First-principles data

* AgSbS₁₆F₆ in No. 15, pressurized to 0.5 GPa: r2SCAN+D3(BJ) longest Sb–X distance (X = first-shell neighbor) 1.904 Å, dilatation ΔV/V -3.289 %
* Co2GaGe in Fm-3m: SCAN+rVV10 density of states within about 0.2 eV of the Fermi energy 0.325 states/eV per atom, average vF 6.205 10⁵ m/s, spin polarisation in the vicinity of the Fermi level 18.18 %, highest spin magnetic moment among all atomic sites 0.824 μ_B
* GeSiC2 in R3m: DFT-HSE06 calculated min. direct gap 2.949 eV
* TaCoNi₂Al₄ in No. 123: PBEsol+DMFT largest local d moment surviving at long times in the paramagnet 0.467 μ_B, maximum short-time (τ = 0) d-shell moment 1.501 μ_B, quasi-particle mass in units of the bare band mass 1.449
* K₂Li₂SrP₂ in No. 166, biaxially strained by -1% in the (0001) plane: DFT-r2SCAN perpendicular strain ε⊥ along the (0001) normal 5.093 %
* Sc₅IrIn₄ in No. 123, biaxially strained by +0.5% in the (001) plane: DFT-PBEsol reflectivity at 589 nm 54.06 %, refractive index at 589 nm 3.149, extinction coefficient k at 589 nm 3.194, refractive index at 193 nm 0.779, extinction coefficient k at 193 nm 2.295
* C₄H₆O₂ in No. 43, pressurized to 2 GPa: DFT-r2SCAN effective mass of electrons 1.59 m_e
* YCu₂Sn₂ in No. 129, biaxially strained by -1% in the (001) plane: r2SCAN+D3(BJ)-ATM density of states within about 0.2 eV of the Fermi energy 0.312 states/eV per atom, total energy per atom referenced to zero strain 1.686 meV/atom, mean in-plane stress σ∥ (positive = tensile) -1.339 GPa
* Ru2Ir9Co in P4/mmm, +2.4% biaxial strain in the (001) plane: MS1 calculated energy gap 0.00 eV
* Sr₂GaP₂O₈F₂ in No. 14, biaxially strained by +0.75% in the (001) plane: DFT-r2SCAN (remark: without LO-TO splitting) ω_max(Γ) 1063 cm⁻¹
* CTe2 in Ibam, at 6 GPa: r2SCAN+D3(BJ) crystal density 6.906 g/cm3, ⟨dNN⟩ 2.166 Å, average distance from the Te site to its first coordination shell 2.166 Å
* Ge₄SSe₂Te in No. 121: r2SCAN-L calculated energy gap 0.00 eV
* MgHg2Be2Se5 in I-4m2: revTPSS (remark: doubtful: it includes the strain energy of another functional's geometry) ΔEf -0.58 eV/atom
* C₁₆H₄I₄N₄ in No. 2: DFT (LDA) (remark: doubtful: it includes the strain energy of another functional's geometry) ΔEf 0.17 eV/atom
* Ti₄IrNi₃ in No. 166: r2SCAN+rVV10 mean atomic volume 13.6 Å3/atom
* Ir8Ni in I4/mmm, at 15 GPa: PBEsol+DMFT largest local d moment surviving at long times in the paramagnet 0.105 μ_B, maximum short-time (τ = 0) d-shell moment 1.064 μ_B, quasi-particle mass in units of the bare band mass 1.054
* ScCa₂TaO₆ in No. 225: DFT (LDA) (remark: doubtful: it includes the strain energy of another functional's geometry) ΔEf -3.43 eV/atom
* MnS2 in P63mc, spins parallel: r2SCAN+SOC highest spin magnetic moment among all atomic sites 3.106 μ_B, magnitude of the largest atomic orbital magnetic moment 0.001 μ_B; vs observed: MnS2 (pyrite, Pa-3): ordered moment 5 μB (for Mn)
* Al₃AsS₃ in No. 8: DFT-r2SCAN effective mass of electrons 0.40 m_e
* SnReTe₄ in No. 12: DFT-PBEsol density of states within about 0.2 eV of the Fermi energy 0.666 states/eV per atom, spin polarisation in the vicinity of the Fermi level -0.56 %, highest spin magnetic moment among all atomic sites 0.970 μ_B
* Al₃AuO₆ in No. 2, pressurized to 6 GPa: SCAN0 calculated energy gap 4.71 eV
* Ce2N2Cl5 in Cmmm, at 1 GPa: DFT-PBEsol mean atomic volume 25.1 Å3/atom
* PdCu₂Al₃ in No. 123, biaxially strained by -0.8% in the (001) plane: DFT (LDA) density of states within about 0.2 eV of the Fermi energy 0.232 states/eV per atom
* PtSbS in P213: DFT-r2SCAN mean atomic volume 20.3 Å3/atom
* Ca2CoPtN in P4/mmm: DFT-r2SCAN C33 359.7 GPa, C44 35.04 GPa, Hill-averaged Poisson ratio 0.282, aggregate compressional wave velocity VP 4.942 km s⁻¹, shear sound speed (polycrystalline) 2.724 km s⁻¹, ΘD (elastic) 350.2 K
* Sc₂TaNbO₈ in No. 30, pressurized to 16 GPa: MACE-MPA-0 (machine-learned potential) mean atomic volume 11.0 Å3/atom
* C₁₂H₁₂O₄ in No. 12, pressurized to 1.5 GPa: r2SCAN+D3(BJ) unit-cell parameter a 12.10 Å, cell length b 5.981 Å, c-axis lattice parameter 6.096 Å, crystal density 1.658 g/cm3, ⟨dNN⟩ 1.148 Å, shortest H–neighbor distance in the first coordination shell 1.080 Å; vs observed: C12H12O4 (C2/m): a = 13.58, b = 6.437, c = 5.895 Å (single crystal, 293 K, single-crystal X-ray diffraction, on the paper's own axes)
* C₆H₆S₆ in No. 14, +0.8% uniaxial deformation along [010]: DFT (LDA) effective mass of electrons 1.57 m_e
* Zr₂Ti₂CrN₅ in No. 8, UUD spin structure: r2SCAN-L net magnetic moment μ 0.07 μ_B/atom
* Ca₂MgAuN in No. 123, keeping the Ca₂MgZnN lattice: DFT-PBEsol C33 122.1 GPa, C44 33.24 GPa, Hill-averaged Poisson ratio 0.257, aggregate compressional wave velocity VP 4.481 km s⁻¹, shear sound speed (polycrystalline) 2.564 km s⁻¹, ΘD (elastic) 312.6 K
* Pd₂AuBi₄ in No. 166, pressurized to 3 GPa: mBEEF density of states within about 0.2 eV of the Fermi energy 0.367 states/eV per atom
* NbPt in No. 221: r2SCAN-L ΔEf -0.26 eV/atom